Simulation summary

rhombohedral ordered Mg₀.₅Cd₀.₅CaO₂ [R3m] was studied in GGA-PBEsol, where its formation energy per atom equals -2.27 eV/atom.

α-cristobalite SiO2 [P41212] was studied in r²SCAN (remark: without LO-TO splitting), where its ω_max(Γ) equals 1203 cm^-1. Experimentally, it has a highest zone-centre phonon of 1196 cm⁻¹ (powder, infrared spectroscopy).